First-principles data

When HoK3S3 (C2/m, No. 12) is calculated with r²SCAN (remark: 4f moments left out), the magnetic moment is 0.00 μB/atom.

When ordered KW1.5Mo1.5Se3 (P31m, No. 157) is calculated with r2SCAN+rVV10, the cell volume per atom is 23.9 Å3/atom.

We ran r²SCAN on MnTbSi (P4/nmm, No. 129) and found that its E_f is -0.67 eV/atom.

We ran PBEsol+DMFT at 1200 K with a fixed double counting on Co8H (P-3m1, No. 164) (double counting: fixed, kelvin: 1200) and found that its DMFT magnetic-ion character of the band-edge states (lesser of the two edge values, 0 if there is no gap or a broad band defines it) is 0.0 %.

We ran PBE on MnLi2SiO4 (Pc, No. 7) and found that its cell volume per atom is 10.9 Å3/atom. In the lab, MnLi2SiO4 (Pmn21) shows a volume of 10.52 Å³/atom (295 K, diffraction).

When WMnMg2O6 (Pc, No. 7) is calculated with r2SCAN+U, the site magnetic moment (max.) is 4.15 μB, the magnetization is 0.00 T and the energy advantage of parallel spin alignment over the best alternative arrangement is -11 meV per magnetic atom.

We ran r²SCAN on ZrMgF6 (Imma, No. 74) and found that its calculated energy gap is 5.56 eV.

We ran r2SCAN+U on Fe3CrO6 (Cm) and found that its magnetic moment is 0.20 μB/atom.

We ran PBE on FeKCl4 (Ama2, No. 40) and found that its site magnetic moment (max.) is 3.63 μB, its magnetization is 0.00 T and its energy advantage of parallel spin alignment over the best alternative arrangement is -0.5 meV per magnetic atom.

When HfMnO3 (Ibca, No. 73) is calculated with r2SCAN+U, the magnetic moment is 0.00 μB/atom.

We ran r²SCAN on FeV3Zr2 (R-3m, No. 166) and found that its site magnetic moment (max.) is 1.85 μB, its magnetization is 0.13 T and its abs((N_↑ − N_↓)/(N_↑ + N_↓)) at EF is 35 %.

We ran r2SCAN+rVV10 on VCl2 (Pmma, No. 51) and found that its crystal density is 3.20 g/cm³, its formation energy with respect to competing phases is 43 meV per atom and its cohesive energy per atom is 4.25 eV/atom. In experiments on VCl2 (P-3m1), the density is 3.09 g/cm³ (293 K) and the cohesive energy is 3.98 eV per atom (heats of formation).